We ran PBEsol on a thin (0001)-oriented layer of ruthenium (about 9 Å thick) and found that its average DOS within approximately ±0.2 eV of the Fermi level is 1.217 states/eV per atom.
When cubic ruthenium diselenide is calculated with PET-MAD-S 1.6 (machine-learned potential), the volume is 18.0 Å³ per atom. Experiment gives RuSe2 (Pa-3) a volume of 17.41 Å³/atom (diffraction).
We ran PBEsol on a neutral Zr-site vacancy in half-Heusler ZrCoBi (24-atom cell) (remark: doubtful: the moment doesn't fit the electron count, so bands are partly filled on this k-mesh) and found that its total spin magnetic moment of the cell is 2.435 μ_B and its maximum site-projected spin moment is 0.595 μ_B.
We ran LDA on W2S3Se (Pm) (remark: doubtful: it includes the strain energy of another functional's geometry) and found that its formation enthalpy is -0.93 eV per atom.
We ran PBEsol on Mg2Cd2S2TeSe (Cmm2) and found that its harmonic average of the effective mass of holes over crystal directions is 0.344 m0 and its ΔH_mix relative to MgCdSSe (Pmm2) and MgCdSTe (Pmm2) is 5.887 meV/atom.
We ran PBE on GaAl2P3 (P3m1) (remark: doubtful: it includes the strain energy of another functional's geometry) and found that its formation enthalpy is -0.55 eV per atom.
We ran PBEsol on the (001) facet of TiNiSi (P4/nmm) (12.4 Å film) and found that its work function φ is 3.25 eV.
When the (10-10) facet of NiAs-type platinum monobismuthide (7.6 Å film) is calculated with PBEsol, the work function φ is 4.25 eV.
When the (10-10) facet of indium nitride (9.2 Å film) is calculated with LDA, the E_vac − E_CBM is 5.13 eV. Experimentally, InN (P63mc) has an electron affinity of 5.8 eV (approximate value).
When a substitutional Cd impurity at the Sn site (site 1 of 2) in AgCu5Sn2 (Pmm2) (12.5% Cd) is calculated with PBEsol, the average DOS within approximately ±0.4 eV of the Fermi level is 0.274 states/eV per atom.
When the (100) facet of VRh2Sn (I4/mmm) (6.0 Å film) is calculated with PBEsol, the average DOS within approximately ±0.2 eV of the Fermi level is 1.145 states/eV per atom, the electron spin polarization in an energy window around EF is 35.61 % and the maximum site-projected spin moment is 1.968 μ_B.
We ran PET-OMat-S+D3(BJ) (machine-learned potential) on AlIn3Ga2As6 (P1) and found that its formation enthalpy is -0.24 eV per atom.
We ran PBE on the (001) facet of Hf2S3O (P2_1) (13.1 Å film) and found that its ⟨dNN⟩ is 2.248 Å, its distance between the top and bottom atomic planes of the slab is 12.53 Å and its closest atom–atom distance is 1.980 Å.
We ran r2SCAN on ZrPtSiGe (Pmn2_1) (remark: doubtful: it includes the strain energy of another functional's geometry) and found that its formation enthalpy is -0.64 eV per atom.
When a substitutional B impurity at the C site in Si5C (P3m1) (1 in 4) is calculated with PBE, the ΔE_sub is -0.97 eV.
We ran LDA on a substitutional F impurity at the O site (site 1 of 2) in barium zirconate (I4/mcm) (1 in 18) (remark: doubtful: it includes the strain energy of another functional's geometry) and found that its ΔE_sub is 0.60 eV.
We ran PBE on a sheet of Na2ReI3Br3 and found that its net magnetic moment μ is 0.33 μ_B/atom.
When the (0001) facet of 4H-germanium (13.3 Å film, hydrogen-capped) is calculated with HSE06, the ionization potential (IP) is 4.70 eV.
We ran PBE+D3 on the (100) facet of tetragonal cesium superoxide (I4/mmm) (4.5 Å film) and found that its work function φ is 3.51 eV.
We ran PBE on germanium carbide (R-3m) and found that its volume is 12.7 Å³ per atom.
We ran PBEsol on the (100) surface of NbPSe (Immm) (3.4 Å film) and found that its average DOS within approximately ±0.2 eV of the Fermi level is 0.839 states/eV per atom.
When the (010) facet of Fe4Ni (Fmmm) (5.9 Å film) is calculated with PBEsol, the average DOS within approximately ±0.2 eV of the Fermi level is 0.971 states/eV per atom, the electron spin polarization in an energy window around EF is -38.05 % and the maximum site-projected spin moment is 2.728 μ_B.
When Pd4SiGe3 (Pm) is calculated with PBE, the average DOS within approximately ±0.4 eV of the Fermi level is 0.267 states/eV per atom.
We ran PBEsol on Al7GaP2As6 (Imm2) and found that its harmonic average of the effective mass of holes over crystal directions is 0.240 m0 and its ΔH_mix relative to Ga4PAs3 (Amm2) and Al4PAs3 (Amm2) is 3.799 meV/atom.
When W4S3O5 (Cm) is calculated with MACE-MPA-0+D3(BJ) (machine-learned potential), the volume is 18.4 Å³ per atom.
We ran PBE+D3(BJ) on a sheet of 1T-HfSe2 (P-3m1) (1 layer) and found that its E_vac − E_CBM is 4.95 eV.
We ran HSE06@PBE on Mg6CdHgF16 (C2/m) and found that its calculated E_gap is 5.48 eV.
When Ga substituting for Al in Nb2AlC MAX phase (P63/mmc) (25% Ga) is calculated with PBE, the average DOS within approximately ±0.4 eV of the Fermi level is 0.391 states/eV per atom.
We ran LDA on the (10-10) facet of MgZnSe2 (P6_3mc) (3.6 Å film) and found that its ionization potential (IP) is 6.01 eV.
When MnFe2Ni (Pmmm) is calculated with PET-OMat-S (machine-learned potential), the lowest optical phonon frequency at Γ (imaginary shown as negative) is 129.5 cm⁻¹.
When a substitutional Bi impurity at the Ge site (site 9 of 9) in Ge3Si (Cm) (1 in 27) is calculated with r2SCAN, the unit-cell edge length a is 14.80 Å, the unit-cell edge length b is 3.989 Å, the lattice parameter c is 9.510 Å, the avg. dopant–NN distance (4 neighbors) is 2.694 Å and the ΔV/V (per-atom volumes) is 2.709 %.
We ran PW91 on the (100) facet of beta-gallium oxide (12.1 Å film) and found that its ionization potential (IP) is 7.07 eV.